Calculated properties

Rb4NaF6 (R-3c); r²SCAN; spin-wave stiffness coefficient: 352 meV Å²; exchange stiffness constant Aex: 0.66 pJ/m
Hf4NiIr (I422), iridium-193 Mössbauer spectra; r²SCAN; nuclear quadrupole splitting of Ir: -1.82 mm/s; Vzz at the Ir nucleus: -11.8 ×10²¹ V/m²; EFG asymmetry parameter η at the Ir site: 0.00
R-3m Bi2GeTe4(0001) on Pnma BiCuS2(001); r²SCAN+rVV10 with HSE06 band edges (remark: this method missed its lab check); CBO (Bi2GeTe4 relative to BiCuS2): -0.21 eV
KHC3O2 (P21/c), T = 300 K; r²SCAN; intragranular κ_lat along the b axis (grain size 100 nm): 0.88 W/mK
Hf2ZrPtAu2Al3 (Amm2); r²SCAN; Au quadrupolar coupling constant CQ (absolute value): 214 MHz; highest zero-field quadrupole resonance frequency of the Au nuclei: 107 MHz
CsHgF6 (C2/m); r²SCAN; Hg quadrupolar coupling constant CQ (absolute value): 253 MHz; highest zero-field quadrupole resonance frequency of the Hg nuclei: 126 MHz
Tb3Ir2Ge3 (Cmcm); r²SCAN; Vzz at the Ir nucleus: 26.7 ×10²¹ V/m²; EFG asymmetry parameter η at the Ir site: 0.08; Ir quadrupolar coupling constant CQ (absolute value): 527 MHz; highest zero-field quadrupole resonance frequency of the Ir nuclei: 264 MHz
MgCd4S5 (R3m); r²SCAN+SOC; intrinsic a-axis conductivity normalised by the relaxation time τ at 900 K: 7.9e-05 ×10¹⁸ per Ω m s; c-axis electrical conductivity per relaxation time σ/τ of the undoped material at 900 K: 5.8e-05 ×10¹⁸ per Ω m s
AuSn3As (C2/m); r²SCAN+rVV10; Vzz at the Au nucleus: -11.6 ×10²¹ V/m²; EFG asymmetry parameter η at the Au site: 0.42; Au quadrupolar coupling constant CQ (absolute value): 154 MHz; highest zero-field quadrupole resonance frequency of the Au nuclei: 79.0 MHz
Tb2Tl (Pmmn); r²SCAN; distance to the convex hull: 15 meV atom⁻¹
silicon-I, Au_Si defect, growth conditions giving the lowest defect formation energy; r²SCAN with HSE06 band edges; formation energy at the VBM for charge state -3: 5.32 eV
anatase TiO2 (I41/amd), Ta on Ti's site; HSE (remark: further charges may be stable); (+1/0) charge transition level above the VBM: 3.67 eV
TaAs(001) grown on SrCO3(101); r²SCAN+rVV10; shortest distance across the interface: 3.17 Å; dipole-induced potential shift at the interface: 0.22 eV
cubic hafnium pyrovanadate (Pa-3), p-type carriers; r²SCAN+SOC (remark: The holes are so heavy that they may hop rather than move in bands, which the calculation assumes); (PF/τ)_max (600 K): 15 ×10¹⁰ W/(m K² s)
Sc2MnZnC (P4/mmm); r²SCAN+SOC; orbital contribution to the Mn magnetic moment with spins oriented along the c axis: 0.012 Bohr magnetons; orbital magnetic moment of manganese with spins along the a axis: 0.004 Bohr magnetons
2-manganese tetraphosphide (P-1), r²SCAN-relaxed geometry; G0W0 from PBE; theoretical lowest direct bandgap: 0.79 eV [experiment: MnP4 (monoclinic 8-layer (8L), C2/c): band gap 0.28 eV (single crystal, thermal gap, twice the resistivity activation energy, resistivity vs temperature)]
monoclinic Cu2SiS3 (Cc); GW (G0W0 from r²SCAN); theoretical energy gap: 2.44 eV [experiment: band gap 2.56 eV (powder)]
KVP2S7 (C2); r²SCAN; K RMS displacement per axis at 0 K: 0.089 Å; V RMS displacement per axis at 0 K: 0.049 Å; P RMS displacement per axis at 0 K: 0.050 Å; S RMS displacement per axis at 0 K: 0.060 Å
AgPdF6 (P-1), Va_Pd^{0} defect, μ_Pd at the Pd-rich limit; r²SCAN (remark: ends as Ag on Pd's site beside a vacancy of Ag); defect formation energy: 6.75 eV
NbMnRh2 (Pmmn); r²SCAN+SOC; orbital contribution to the Mn magnetic moment with spins oriented along the c axis: 0.021 Bohr magnetons; orbital contribution to the Rh magnetic moment with spins oriented along the c axis: 0.011 Bohr magnetons; orbital moment μL of Mn for b-axis magnetisation: 0.013 Bohr magnetons
Ir2InB2 (Fddd); r²SCAN; Vzz at the Ir nucleus: 32.1 ×10²¹ V/m²; EFG asymmetry parameter η at the Ir site: 0.00; Ir quadrupolar coupling constant CQ (absolute value): 634 MHz; highest zero-field quadrupole resonance frequency of the Ir nuclei: 317 MHz
La6ZnGe2S14 (P3), electrons as charge carriers; HSE06+SOC; Seebeck coefficient at 300 K and a carrier concentration of 1e+21 cm⁻³: -36 uV/K
WP3O9 (Cc); r²SCAN+U; rms vibrational amplitude of W in the a direction at 298 K: 0.070 Å; W rms displacement from equilibrium along b, ⟨u_b²⟩^(1/2), at 298 K: 0.075 Å; u_rms of W along c at 298 K: 0.074 Å; rms vibrational amplitude of P in the a direction at 298 K: 0.079 Å; P rms displacement from equilibrium along b, ⟨u_b²⟩^(1/2), at 298 K: 0.080 Å; u_rms of P along c at 298 K: 0.083 Å
rhombohedral bismuth triselenide (R-3m); HSE06, corrected for spin-orbit coupling; theoretical energy gap: 0.57 eV [experiment: band gap 0.27 eV (tetradymite, 298 K)]
BaTiV2O8 (P-3m1), Va_O^{0} defect, 2d site at (1/3, 2/3, 0.03), O-rich limit; r²SCAN; defect formation energy: 4.63 eV
Hf2FeAu (P4/mmm); r²SCAN; mean spins by Hirshfeld partitioning (Fe): 1.71 μB
Cu2Al2Se3S (C2); r²SCAN (remark: signs depend on the cell's orientation); electronic EO coefficient r63^el: -0.10 pm/V; electronic EO coefficient r52^el: -0.10 pm/V; electronic EO coefficient r43^el: 0.04 pm/V; electronic EO coefficient r41^el: -0.10 pm/V; electronic EO coefficient r12^el: -0.25 pm/V; electronic EO coefficient r32^el: 0.04 pm/V
Y2Mg2Fe (I4/mmm); r²SCAN+SOC; magnetic anisotropy energy density: -0.89 MJ/m³; magnetic anisotropy energy (MAE): -0.67 meV per magnetic atom
Tb4Mg3Co2 (P2/m); r²SCAN; mean spins by Hirshfeld partitioning (Co): 1.11 μB
AgCrTiS4 (P2/m); r²SCAN+SOC; orbital moment μL of Cr for b-axis magnetisation: -0.018 Bohr magnetons; m_orb(Cr) for M ∥ [−0.05 0 1]: -0.018 Bohr magnetons
Rb2Hg3UBr6 (C2/m); r²SCAN+rVV10; Nv at 300 K: 7.9e+19 cm^-3; separation of the two highest valence bands in the VBM spin channel: 0.04 eV; ΔE to VB top of opposite spin: 0.06 eV
As2Te2Se (R-3m), Va_Se defect; HSE (remark: further charges may be stable); (+2/0) charge transition level above the VBM: 0.56 eV; (+2/0) charge transition level below the CBM: 0.26 eV